Computed values

- In2 N4 Si1 Zn1 (Pm, No. 6): r²SCAN enthalpy of formation -0.3 eV per atom
- Hf2 Pd1 W1 (P4/mmm, No. 123), uniaxial strain ∥ [110]: +1.5%: r²SCAN average transverse strain -0.474 %
- Hf2 O8 Ru1 Ti1 (Cmmm, No. 65): GGA-PBEsol enthalpy of formation -2.8 eV per atom
- CsCl-type CoSi (Pm-3m), +0.5% uniaxial strain along [001]: HSE12s density of states within about 0.2 eV of the Fermi energy 0.118 states/eV per atom, spin polarisation in the vicinity of the Fermi level 36.62 %, max. atomic spin moment ms 1.195 μ_B, E_strain 0.090 meV atom⁻¹, applied uniaxial stress (σ > 0 for tension) 0.696 GPa
- In2 S1 Te1 (R3m, No. 160): LDA V/N 25 Å^3/atom
- C1 Hf1 N1 V1 (Pmn21, No. 31): BEEF-vdW enthalpy of formation -0.7 eV per atom
- As1 Cd1 In1 S1 (R3m, No. 160): mBJ calculated energy band gap 1.2 eV
- Bi2 Cs1 K1 O5 (P1, No. 1): GGA-PBEsol enthalpy of formation -1.3 eV per atom
- Si1 Ta1 Zr1 (I4/mmm, No. 139): HSE12 bulk modulus K 172 GPa
- VFe2Ni9 (Immm): GGA-PBEsol V/N 11 Å^3/atom
- Ca4 Fe1 Mn1 N4 (Cm, No. 8): AM05 (remark: not the ground state) magnetic moment per atom 0.3 Bohr magnetons per atom
- CaIrO3-type MgSiO3: WC V/N 8 Å^3/atom; vs experiment: MgSiO3 (Pbca): volume 10.43 Å³/atom (diffraction)
- Cd1 Mg3 Zn1 (Imm2, No. 44): r²SCAN density of states within about 0.2 eV of the Fermi energy 0.281 states/eV per atom
- ThCr2Si2-type SrCo2Si2 (I4/mmm): PBEsol+DMFT largest long-lived d-shell local moment in the paramagnetic state 0.107 μ_B, maximum equal-time d-shell moment 1.353 μ_B, quasi-particle mass in units of the bare band mass 1.211
- Sb2 Sn1 Zn1 (P-4m2, No. 115): PET-OMat-S (machine-learned potential) V/N 33 Å^3/atom
- Ge1 Si6 Sn1 (Pmm2, No. 25), sheared by +4.5% between the [010] and [001] axes: GGA-PBEsol E_strain 8.581 meV atom⁻¹, shear stress τ 2.791 GPa